stishovite (SiO2), +2.25% [110]/[001] shear strain by HSE06@PBE => computed lowest direct band-gap energy E_dir 7.508 eV; vs experiment: unstrained SiO2 (P42/mnm): optical gap = 8.75 eV (single crystal, 290 K, optical absorption threshold)
ZnTe by PBE0 => computed lowest direct band-gap energy E_dir 2.612 eV; vs experiment: band gap = 2.3 eV (zincblende)
akimotoite (MgSiO3) by HSE03 => computed lowest direct band-gap energy E_dir 8.153 eV; vs experiment: MgSiO3 (enstatite, Pbca): band gap = 8.8 eV (300 K, normal-incidence specular reflectance)
cotunnite-type SnCl2, +4.5% (100) biaxial strain by HSE06@PBE => computed lowest direct band-gap energy E_dir 4.232 eV; vs experiment: unstrained SnCl2 (Pnma): band gap = 3.9 eV
Pb2ZrTiO6 (Pmm2) by DFT-r2SCAN => computed lowest direct band-gap energy E_dir 2.683 eV
Al3ScO6 (Cm), +3.6% (100) biaxial strain by PBE0 => computed lowest direct band-gap energy E_dir 6.867 eV
Al3As2Sb (P3m1), +4.5% [11-20]/[1-100] shear strain by DFT (LDA) => computed lowest direct band-gap energy E_dir 0.339 eV
Mo2SSe3 (P-6m2) by DFT-PBE => computed lowest direct band-gap energy E_dir 0.901 eV
stannite-type GaZn2CuS4, uniaxially strained by +1.5% along [001] by r²SCANh => computed lowest direct band-gap energy E_dir 2.549 eV
In4TeSeS2 (P3m1), -3% (0001) biaxial strain by PBE+D3(BJ) (remark: doubtful: the gap is so narrow that the bands may be crossed or inverted) => computed lowest direct band-gap energy E_dir 0.060 eV
defect chalcopyrite Ga2ZnSe4 (I-4), (001) plane strained biaxially by +2%, remaining dimensions unchanged by HSE06@PBE => computed lowest direct band-gap energy E_dir 2.326 eV; vs experiment: unstrained Ga2ZnSe4 (defect chalcopyrite, I-4): band gap = 2.2 eV (298 K, approximate)
SnAl2PbO6 (R3) by DFT-PBEsol => computed lowest direct band-gap energy E_dir 2.148 eV
SnC (P3m1) by DFT-PBE => computed lowest direct band-gap energy E_dir 0.856 eV
SnGeS2 (Cm) by DFT-r2SCAN (remark: doubtful: it relaxed to a cell whose proportions differ from the given one's by over 8%) => computed lowest direct band-gap energy E_dir 0.369 eV
BaSr2Ti3O9 (P-3m1), +1.5% biaxial strain in the (0001) plane by DFT-HSE06 => computed lowest direct band-gap energy E_dir 3.317 eV
SnSi11 (C2) by HSE06@PBE => computed lowest direct band-gap energy E_dir 1.186 eV
BaSbCl (Cc), uniaxially strained by +0.5% along [010] by DFT-PBEsol (remark: doubtful: the gap is so narrow that the bands may be crossed or inverted) => computed lowest direct band-gap energy E_dir 0.253 eV
Li7NaO4 (Cm), +0.5% (010) biaxial strain by HSE06@PBE => computed lowest direct band-gap energy E_dir 5.965 eV
stibnite (Sb2S3), at the lattice parameters of Sb2Se3 by PBE+D3 => computed lowest direct band-gap energy E_dir 1.252 eV; vs experiment: unstrained Sb2S3 (Pnma): smallest direct gap = 1.72 eV (single crystal, direct, optical absorption)
AlInN2 (R-3m) by HSE06@PBE => computed lowest direct band-gap energy E_dir 3.533 eV; vs experiment: Al0.5In0.5N (alloy, wurtzite, P63mc): optical gap = 2.56 eV (film, sputtered on sapphire, degenerate n-type 10^20-10^21 cm-3, Burstein-Moss shifted)
AlGaInAs3 (P3m1) by WC (remark: doubtful: the gap is so narrow that the bands may be crossed or inverted) => computed lowest direct band-gap energy E_dir 0.120 eV
KI (Fm-3m), -1.5% uniaxial strain along [110], other dimensions held by DFT-PBEsol => computed lowest direct band-gap energy E_dir 3.870 eV; vs experiment: unstrained KI (B1 (NaCl-type), Fm-3m): band gap = 6.2 eV
Ga2TeSe (P-6m2), at 4 GPa by PBE0@PBE (remark: doubtful: the step to a band edge, which was taken from another method's bands, may not hold here) => computed lowest direct band-gap energy E_dir 1.530 eV; vs experiment: GaTe0.5Se0.5 (alloy, monoclinic, C2/m): band gap = 1.8 eV (nanostructure, photoluminescence)
ZnAlInO4 (R3m), +1% (0001) biaxial strain by DFT (LDA) => computed lowest direct band-gap energy E_dir 1.812 eV